compound & space group & system & functional & remark & result & experiment \\
\hline
Sc4AlN5 & I4/mmm & at 5 GPa & PBE & doubtful: the gap is so narrow that the bands may be crossed or inverted & theoretical direct band gap 0.078 eV & - \\
Au6 Co1 Si1 & P4/mmm & - & r²SCAN & - & electronic DOS in a window of about ±0.4 eV centered on the Fermi energy 0.604 states/eV per atom; maximum atom-resolved spin moment 1.968 μB & - \\
tetragonal perovskite lead titanate & - & - & PBEsol & doubtful & ρ 7.998 g/cm3; c 4.189 Å & density = 7.9 g/cm³ (single crystal), a = 3.904, c = 4.15 Å (tetragonal perovskite, 298 K) \\
cadmium oxide & F-43m & - & r²SCAN & - & mean atomic volume 17 Å³ per atom & CdO (Fm-3m): volume = 12.94 Å³/atom (diffraction) \\
MnAl & Pm-3m & - & PBE & doubtful: it includes the strain energy of another functional's geometry & formation energy per atom -0.2 eV atom⁻¹ & MnAl (phase not stated): formation enthalpy = -43.4 kJ/mol, or -0.225 eV/atom \\
HfSiO4 & Cmmm & at 6 GPa & PW91 & - & theoretical direct band gap 1.871 eV & - \\
As1 I2 K1 Sr2 & P-6m2 & - & PET-MAD-S 1.6 (machine-learned potential) & - & formation energy per atom -1.7 eV atom⁻¹ & - \\
ScRu2 & P63/mmc & - & PET-OMat-S (machine-learned potential) & - & mean atomic volume 16 Å³ per atom & - \\
Fe2MnNi2 & I4mm & - & PET-OMat-S (machine-learned potential) & - & B$_{0}$ 125 GPa & - \\
As2 Li1 Na1 Se4 & Cm & - & PBEsol & - & mean atomic volume 22 Å³ per atom & - \\
ordered Cd$_{0.5}$Zn$_{0.5}$Se & P3m1 & fixed CdZnS$_{2}$ cell & PBE & - & m$_{h}$* (harmonic average over directions) 0.274 mₑ & - \\
manganese telluride & Fm-3m & (111) in-plane biaxial strain of +0.5% & HSE06 & not the ground state & maximum atom-resolved spin moment 4.542 μB & unstrained MnTe (NiAs type, P63/mmc): ordered moment = 5 μB (for Mn) \\
Ge1 Hf2 O8 Si1 & P2/m & - & SevenNet-0 (machine-learned potential) & - & mean atomic volume 11 Å³ per atom & - \\
In5 N6 Sc1 & Cm & - & GFN1-xTB (tight binding) & - & frequency of the lowest Γ-point optical mode (negative values denote imaginary frequencies) 60.05 1/cm & - \\
titanium dioxide (anatase) & - & - & PBE & - & ρ 3.777 g/cm3; mean distance to the closest neighbouring atom 1.948 Å; unit cell dimension a 3.803 Å; c 9.713 Å; average Ti-site bond length (6 nearest neighbors) 1.967 Å & density = 3.9 g/cm³ (anatase, specific gravity), a = 3.785, c = 9.514 Å (anatase) \\
Ge1 O8 Si1 Sn2 & Cmmm & -2% uniaxial strain parallel to [010] & PBEsol & - & conduction-band effective mass 0.23 mₑ & - \\
Hf1 Pt1 S4 & P3m1 & - & LDA (VWN) & - & m$_{h}$* (harmonic average over directions) 1.143 mₑ & - \\
tin diselenide & - & two-dimensional crystal & HSEsol & - & theoretical energy band gap 1.4 eV & - \\
Cr1 Fe3 O16 V4 & C2 & - & r²SCAN & - & maximum atom-resolved spin moment 4.110 μB & - \\
HgO & F-43m & - & MACE-MPA-0 (machine-learned potential) & - & longitudinal wave velocity of the polycrystalline aggregate 3.037 km s⁻¹; speed of sound (shear waves, polycrystal) 0.738 km s⁻¹; θ$_{D}$ from the mean sound velocity 94.51 K & - \\
ordered CGe$_{0.5}$Si$_{0.5}$ & C2/m & 1.5 GPa & GFN1-xTB (tight binding) & - & theoretical energy band gap 0.0 eV & - \\
ordered In$_{0.4}$Ga$_{0.6}$P & R3m & - & LDA & - & conduction-band effective mass 0.10 mₑ & - \\
In1 O7 Sc1 Si2 & C2 & - & SevenNet-0 (machine-learned potential) & - & VRH shear modulus G 60.95 GPa; VRH-averaged elastic modulus E 161.1 GPa & - \\
Co4 Hf1 Si4 Zr1 & C2/m & (001) in-plane biaxial strain of -1.6% & PBEsol & - & maximum first-shell Hf–neighbour separation r$_{max}$ 3.054 Å; strain along the (001) plane normal 1.310 % & - \\